r²SCAN+rVV10 gives Fe2Ga7N9 (P31m) a V/N of 11.3 A^3/atom. r2SCAN gives Fe6PtAl (R-3m) a V/N of 12.6 A^3/atom. r2SCAN predicts that UHTe (P4/nmm) has a V/N of 20.8 A^3/atom. HSE06 with spin-orbit coupling gives HgAl2Te4 (I-4) a HSE06 direct–fundamental gap difference including SOC of 0.00 eV and a SOC-induced band gap narrowing (HSE06) of 0.30 eV. r2SCAN predicts that Ti3V3BP2 (P-62m) has a ΔHf of -0.96 eV per atom. r2SCAN gives the neptunium beryllium silicide NpBe2Si2 (C2/m) a ρ of 7.06 g/cm^3, an energy relative to the most stable decomposition products of 15 meV/atom, a cohesive energy Ec of 4.59 eV per atom and an electronic density of states at the Fermi level N(EF) of 0.46 per eV per atom. HSE06 predicts that the strontium chromium osmium oxide Sr2CrOsO6 (R-3) has a net magnetization of 0.00 μB/atom. In experiments on Sr2CrOsO6 (R-3), the saturation moment per atom is 0.022 μB (polycrystal, 4.5 K, vibrating-sample magnetometry up to 35 T). HSE06 gives Tilden's reagent (Pnma) a computed lowest direct bandgap of 3.32 eV. r²SCAN+U gives the calcium cadmium chromium oxide Ca3CdCr8O16 (Pmm2) a computed lowest direct bandgap of 2.53 eV. r²SCAN+U with independent particles and HSE06's gap, at long wavelengths predicts that Ca5Mn4O10 (C2) (gap: HSE06, wavelength: 589, thickness: 500) has a static refractive index in the independent-particle approximation of 1.97 and a long-wavelength birefringence in the independent-particle approximation of 0.156. r²SCAN+rVV10 gives the rubidium thallium chloride Rb2Tl7Cl9 (Amm2) a V/N of 35.9 A^3/atom. r2SCAN predicts that EuSiF6 (R-3) has a ρ of 4.48 g/cm^3, an energy relative to the most stable decomposition products of 35 meV/atom and a cohesive energy Ec of 5.23 eV per atom. r²SCAN+U gives zinc iron oxide (R-3m) a computed E_gap of 1.89 eV. Experiment gives ZnFe2O4 (spinel, Fd-3m) a band gap of 1.9 eV. PBE predicts that Re4PdAl3 (P4/mmm) has a net magnetization of 0.00 μB/atom. G0W0 from r²SCAN gives Ba2B6O11 (Fdd2) (start: r²SCAN) a G0W0-corrected r2SCAN minimum direct band gap of 8.67 eV and an offset of the smallest direct gap above the band gap in G0W0 starting from r2SCAN of 0.00 eV. r²SCAN+U+rVV10 predicts that the zinc molybdenum chloride ZnMoCl4 (C2/m) has a ΔHf of -1.14 eV per atom.